| Crystal | Space group | System | Method | Result | measured |
|---|---|---|---|---|---|
| CoPt2Zn | P4/mmm | - | r2SCAN meta-GGA | formation enthalpy -0.37 eV/atom | - |
| As1 Os1 P1 | P2_12_12_1, no. 19 | - | r2SCAN meta-GGA | theoretical density 10.32 g/cc; energy relative to competing phases 17 meV atom⁻¹; atomization energy per atom 5.19 eV/atom | - |
| (10-12)-oriented As2 Ca1 Mg1 Zn1 surface | P3m1, no. 156 | - | r2SCAN meta-GGA | surface energy per unit area 0.74 J/m^2 | - |
| Al1 Cs1 Ge1 O4 | P2_1, no. 4 | - | r2SCAN meta-GGA | shear elastic modulus 23 GPa; Young's modulus 60 GPa | - |
| ordered SiSe1.5S0.5 | I2_12_12_1, no. 24 | - | HSE06 hybrid DFT | calculated smallest direct band-gap energy Eg,dir 2.68 eV | - |
| Dy2Pt2O7 | Fd-3m | - | r2SCAN meta-GGA | theoretical density 10.42 g/cc; energy relative to competing phases -150 meV atom⁻¹ | - |
| Al1 Ga1 Ni1 | F-43m, no. 216 | - | r2SCAN meta-GGA | K0 125 GPa | - |
| (101)-oriented ordered NiGe0.5Si0.5 surface | Pmn2_1, no. 31 | no spin | DFT-LDA | surface energy per unit area 1.78 J/m^2 | - |
| Ga2 La1 Pt1 | Cmcm, no. 63 | - | r2SCAN meta-GGA | theoretical density 9.52 g/cc; energy relative to competing phases 56 meV atom⁻¹; atomization energy per atom 4.78 eV/atom; D(EF) 0.38 per eV per atom | - |
| Co2 Ir1 W1 | Cmcm, no. 63 | - | r2SCAN meta-GGA | formation enthalpy -0.10 eV/atom | - |
| H1 Mg8 N6 Na2 P8 Rb1 Th6 | I4/mmm, no. 139 | - | r2SCAN+rVV10 | average volume per atom 19.7 Å³/atom | - |
| ordered Mg0.25Zn0.75O | P-4m2, no. 115 | - | HSE06 hybrid DFT | calculated smallest direct band-gap energy Eg,dir 2.87 eV; theoretical density 4.96 g/cc; energy relative to competing phases 36 meV atom⁻¹ | Mg0.25Zn0.75O (alloy, P63mc): band gap 3.83 eV (film, optical absorption) |
| S2 Sn1 Ta1 | P6_3/mmc, no. 194 | - | r2SCAN+rVV10 | average volume per atom 20.7 Å³/atom | volume 20.49 Å³/atom (diffraction) |
| CrRhO3 | R3c | - | HSE06 hybrid DFT | highest magnetic moment on any atom 2.44 μ_B; μ_0M_s 0.70 T; magnetic energy difference ΔE = E_other − EFM (lowest-energy other order) 5 meV per magnetic atom | - |
| Li2 Mo3 S4 | P1, no. 1 | - | r2SCANh | calculated smallest direct band-gap energy Eg,dir 2.29 eV; calculated band-gap energy (incl. SOC) 2.17 eV; theoretical density 4.84 g/cc; energy relative to competing phases -22 meV atom⁻¹ | - |
| Ac2 O3 | Pbcn, no. 60 | - | r2SCAN meta-GGA | average volume per atom 19.3 Å³/atom | Ac2 O3 (P-3m1): volume 18.16 Å³/atom (diffraction) |